Calculated properties

DFT (r2SCAN) run on β-Sn [I41/amd], -1.2% biaxial strain in the (100) plane finished: unit-cell parameter c = 3.157 Å, calculated density = 7.237 g/cc, mean nearest-neighbour distance = 3.043 Å, smallest first-neighbour distance of tin = 3.043 Å, longest Sn–neighbour distance in the first coordination sphere = 3.157 Å, strain perpendicular to the (100) plane = 1.234 %; vs observed: unstrained Sn (white, I41/amd): a = 5.831, c = 3.176 Å; unstrained Sn (β (white), I41/amd): density 7.31 g/cm³ (293 K)
DFT (r2SCAN) run on PtS [P4_2/mmc], -3% (100) biaxial strain finished: unit-cell parameter c = 5.927 Å, calculated density = 10.45 g/cc, mean nearest-neighbour distance = 2.283 Å, smallest first-neighbour distance of platinum = 2.275 Å, longest Pt–neighbour distance in the first coordination sphere = 2.306 Å, strain perpendicular to the (100) plane = 2.724 %; vs observed: unstrained PtS (B17 cooperite, P42/mmc): c = 6.1 Å; unstrained PtS (cooperite, P42/mmc): density 10.254 g/cm³ (X-ray)
rVV10 run on ordered Sn0.6Ge0.4Se2 [P-3m1] (remark: doubtful) finished: unit-cell parameter c = 28.86 Å
DFT (r2SCAN) run on tetra-auricupride (AuCu), -2% [100] uniaxial strain finished: unit-cell parameter c = 3.582 Å, calculated density = 14.94 g/cc, mean nearest-neighbour distance = 2.694 Å, smallest first-neighbour distance of gold = 2.694 Å, longest Au–neighbour distance in the first coordination sphere = 2.937 Å, strain averaged over the two transverse directions = 0.878 %; vs observed: unstrained AuCu (tetra-auricupride, P4/mmm): density 15.03 g/cm³; unstrained AuCu (P4/mmm): a = 2.8, c = 3.67 Å (X-ray diffraction)
DFT (r2SCAN) run on wurtzite OZn, -0.75% (10-10) biaxial strain finished: unit-cell parameter c = 5.172 Å, calculated density = 5.758 g/cc, mean nearest-neighbour distance = 1.966 Å, smallest first-neighbour distance of zinc = 1.966 Å, longest Zn–neighbour distance in the first coordination sphere = 1.975 Å, strain perpendicular to the (10-10) plane = 0.869 %; vs observed: OZn (wurtzite, P63mc): c = 5.207 Å (bulk, unstrained); unstrained OZn (zincite, P63mc): density 5.68 g/cm³ (from specific gravity)
DFT (r2SCAN) run on F6PbPd [R-3] finished: unit-cell parameter c = 15.17 Å, calculated density = 5.751 g/cc, mean nearest-neighbour distance = 1.986 Å
DFT (r2SCAN) run on LaLuCu2O2Se2 [P4mm], -2% biaxial strain in the (100) plane finished: unit-cell parameter c = 8.598 Å, calculated density = 7.938 g/cc, mean nearest-neighbour distance = 2.350 Å, smallest first-neighbour distance of lutetium = 2.179 Å, longest Lu–neighbour distance in the first coordination sphere = 2.222 Å, strain perpendicular to the (100) plane = 1.273 %
DFT (r2SCAN) run on CoIn2NiSb2 [R3m], -0.5% (10-10) biaxial strain finished: unit-cell parameter c = 21.31 Å, calculated density = 8.375 g/cc, mean nearest-neighbour distance = 2.649 Å, smallest first-neighbour distance of cobalt = 2.631 Å, longest Co–neighbour distance in the first coordination sphere = 2.674 Å, strain perpendicular to the (10-10) plane = 0.477 %
DFT (r2SCAN) run on α-GeTe [R3m], -1.6% (10-10) biaxial strain finished: unit-cell parameter c = 10.84 Å, calculated density = 6.094 g/cc, mean nearest-neighbour distance = 2.796 Å, smallest first-neighbour distance of germanium = 2.796 Å, longest Ge–neighbour distance in the first coordination sphere = 3.256 Å; vs observed: unstrained GeTe (rhombohedral, R3m): density 6.19 g/cm³; unstrained GeTe (rhombohedrally distorted NaCl type, R3m): a = 4.19, c = 10.6 Å
DFT (r2SCAN) run on ordered Mg0.5Zn0.5S0.5Se0.5 [R3m], -0.8% (10-10) biaxial strain finished: unit-cell parameter c = 19.44 Å, calculated density = 3.702 g/cc, mean nearest-neighbour distance = 2.387 Å, smallest first-neighbour distance of zinc = 2.330 Å, longest Zn–neighbour distance in the first coordination sphere = 2.460 Å, strain perpendicular to the (10-10) plane = 0.707 %
DFT (r2SCAN) run on AuNbTi [P4/nmm], +1.6% [100] uniaxial strain finished: unit-cell parameter c = 9.212 Å, calculated density = 10.80 g/cc, mean nearest-neighbour distance = 2.767 Å, smallest first-neighbour distance of niobium = 2.801 Å, longest Nb–neighbour distance in the first coordination sphere = 3.392 Å, strain averaged over the two transverse directions = -0.551 %
DFT-PBEsol run on ordered W0.5Mo0.5O2 [Imm2] (remark: doubtful) finished: unit-cell parameter c = 8.328 Å
DFT (r2SCAN) run on ScZrCo2 [Cmmm] (remark: doubtful: two programs disagree under PBEsol) finished: unit-cell parameter c = 6.373 Å
DFT (r2SCAN) run on Co3Si [P6_3/mmc], +2% (10-10) biaxial strain finished: unit-cell parameter c = 3.987 Å, calculated density = 8.182 g/cc, mean nearest-neighbour distance = 2.428 Å, smallest first-neighbour distance of cobalt = 2.427 Å, longest Co–neighbour distance in the first coordination sphere = 2.496 Å, strain perpendicular to the (10-10) plane = -1.333 %; vs observed: unstrained Co3Si (P63/mmc): a = 4.98, c = 4.07 Å (powder)
hybrid DFT (HSE06) run on ordered Sn0.5Ge0.5Se2 [C2], -3% [100] uniaxial strain finished: unit-cell parameter c = 10.09 Å, calculated density = 4.602 g/cc, mean nearest-neighbour distance = 2.393 Å, smallest first-neighbour distance of germanium = 2.362 Å, longest Ge–neighbour distance in the first coordination sphere = 2.363 Å, strain averaged over the two transverse directions = 0.691 %
DFT (r2SCAN) run on CdCo2P2 [I4/mmm], +1.5% (100) biaxial strain finished: unit-cell parameter c = 8.961 Å, calculated density = 7.239 g/cc, mean nearest-neighbour distance = 2.359 Å, smallest first-neighbour distance of phosphorus = 2.218 Å, longest P–neighbour distance in the first coordination sphere = 2.255 Å, strain perpendicular to the (100) plane = -1.426 %
DFT (r2SCAN) run on As2BGa [R3m], +0.5% (10-10) biaxial strain finished: unit-cell parameter c = 18.49 Å, calculated density = 5.231 g/cc, mean nearest-neighbour distance = 2.183 Å, smallest first-neighbour distance of boron = 2.076 Å, longest B–neighbour distance in the first coordination sphere = 2.240 Å, strain perpendicular to the (10-10) plane = -0.240 %
DFT (r2SCAN) run on SrGaN [P4/nmm], -2% uniaxial strain along [100] finished: unit-cell parameter c = 7.758 Å, calculated density = 5.133 g/cc, mean nearest-neighbour distance = 2.103 Å, smallest first-neighbour distance of nitrogen = 1.841 Å, longest N–neighbour distance in the first coordination sphere = 1.841 Å, strain averaged over the two transverse directions = 0.422 %
hybrid DFT (HSE06) run on Al2B3N5 [I-4m2], +2% (100) biaxial strain finished: unit-cell parameter c = 20.45 Å, calculated density = 3.354 g/cc, mean nearest-neighbour distance = 1.688 Å, smallest first-neighbour distance of aluminum = 1.830 Å, longest Al–neighbour distance in the first coordination sphere = 1.855 Å, strain perpendicular to the (100) plane = -0.576 %
DFT (r2SCAN) run on C2CuNa [P4/mmm], -1% [100] uniaxial strain finished: unit-cell parameter c = 4.913 Å, calculated density = 2.711 g/cc, mean nearest-neighbour distance = 1.755 Å, smallest first-neighbour distance of carbon = 1.244 Å, longest C–neighbour distance in the first coordination sphere = 1.244 Å, strain averaged over the two transverse directions = 0.164 %; vs observed: unstrained C2CuNa (P4/mmm): c = 4.96 Å (X-ray powder diffraction)
DFT (r2SCAN) run on hcp Mg, -1.2% [11-20] uniaxial strain finished: unit-cell parameter c = 5.127 Å, calculated density = 1.801 g/cc, mean nearest-neighbour distance = 3.150 Å, smallest first-neighbour distance of magnesium = 3.150 Å, longest Mg–neighbour distance in the first coordination sphere = 3.190 Å, strain averaged over the two transverse directions = 0.298 %; vs observed: unstrained Mg (P63/mmc): a = 3.209, c = 5.21 Å (298 K), density 1.738 g/cm³ (at STP)
hybrid DFT (HSE06) run on B2NP [P3m1], +3% biaxial strain in the (10-10) plane finished: unit-cell parameter c = 4.987 Å, calculated density = 3.034 g/cc, mean nearest-neighbour distance = 1.699 Å, smallest first-neighbour distance of nitrogen = 1.626 Å, longest N–neighbour distance in the first coordination sphere = 1.786 Å, strain perpendicular to the (10-10) plane = -0.801 %
HSE06+D3 run on TiP2O6F2 [P-3m1] (remark: doubtful: two programs disagree under rVV10) finished: unit-cell parameter c = 6.016 Å
DFT (r2SCAN) run on wurtzite BeO [P63mc], -1% biaxial strain in the (10-10) plane finished: unit-cell parameter c = 4.326 Å, calculated density = 3.079 g/cc, mean nearest-neighbour distance = 1.634 Å, smallest first-neighbour distance of beryllium = 1.634 Å, longest Be–neighbour distance in the first coordination sphere = 1.641 Å, strain perpendicular to the (10-10) plane = 0.468 %; vs observed: unstrained BeO (P63mc): density 3.01 g/cm³ (theoretical density); unstrained BeO (wurtzite, P63mc): a = 2.7, c = 4.38 Å
r²SCAN+D3(BJ) run on MgTe [R-3m], -2% [11-20] uniaxial strain finished: unit-cell parameter c = 21.36 Å, calculated density = 3.873 g/cc, mean nearest-neighbour distance = 2.770 Å, smallest first-neighbour distance of magnesium = 2.770 Å, longest Mg–neighbour distance in the first coordination sphere = 2.884 Å, strain averaged over the two transverse directions = 0.665 %; vs observed: unstrained MgTe (wurtzite, P63mc): density 3.86 g/cm³ (calculated (X-ray) density)
DFT (r2SCAN) run on Sc2HfN2 [Immm] (remark: doubtful: two programs disagree under PBEsol) finished: unit-cell parameter c = 9.725 Å
DFT (r2SCAN) run on F5PdRb2 [P4/mmm], -1.2% (100) biaxial strain finished: unit-cell parameter c = 4.170 Å, calculated density = 4.079 g/cc, mean nearest-neighbour distance = 2.233 Å, smallest first-neighbour distance of rubidium = 2.978 Å, longest Rb–neighbour distance in the first coordination sphere = 3.042 Å, strain perpendicular to the (100) plane = 0.613 %
DFT (r2SCAN) run on LaOsSi3 [Fmm2] finished: unit-cell parameter c = 10.00 Å, calculated density = 7.478 g/cc, mean nearest-neighbour distance = 2.522 Å, average distance from Os to its 5 nearest neighbors = 2.380 Å
DFT (r2SCAN) run on ZnN6 [C2], +1% uniaxial strain along [100] (remark: doubtful: two programs disagree under PBEsol) finished: unit-cell parameter c = 7.141 Å, smallest first-neighbour distance of nitrogen = 1.133 Å
hybrid DFT (HSE06) run on chalcopyrite CuGaTe2 [I-42d], +2% [100] uniaxial strain finished: unit-cell parameter c = 11.95 Å, calculated density = 5.796 g/cc, mean nearest-neighbour distance = 2.614 Å, smallest first-neighbour distance of tellurium = 2.603 Å, longest Te–neighbour distance in the first coordination sphere = 2.648 Å, strain averaged over the two transverse directions = -0.663 %; vs observed: unstrained CuGaTe2 (chalcopyrite, I-42d): a = 6.013, c = 11.92 Å, density 5.99 g/cm³
hybrid DFT (HSE06) run on MnNaSb [P4/nmm], -1% [100] uniaxial strain finished: unit-cell parameter c = 7.228 Å, calculated density = 4.088 g/cc, mean nearest-neighbour distance = 2.929 Å, smallest first-neighbour distance of manganese = 2.822 Å, longest Mn–neighbour distance in the first coordination sphere = 2.835 Å, strain averaged over the two transverse directions = 0.202 %; vs observed: unstrained MnNaSb (Cu2Sb type, P4/nmm): density 4.39 g/cm³ (measured density); unstrained MnNaSb (P4/nmm): c = 7.515 Å (powder, 24 K, neutron diffraction)
DFT (r2SCAN) run on ordered Cd0.75Hg0.25S0.5Se0.5 [R3m], +2% (10-10) biaxial strain finished: unit-cell parameter c = 42.52 Å, calculated density = 5.692 g/cc, mean nearest-neighbour distance = 2.601 Å, smallest first-neighbour distance of cadmium = 2.563 Å, longest Cd–neighbour distance in the first coordination sphere = 2.683 Å, strain perpendicular to the (10-10) plane = -2.215 %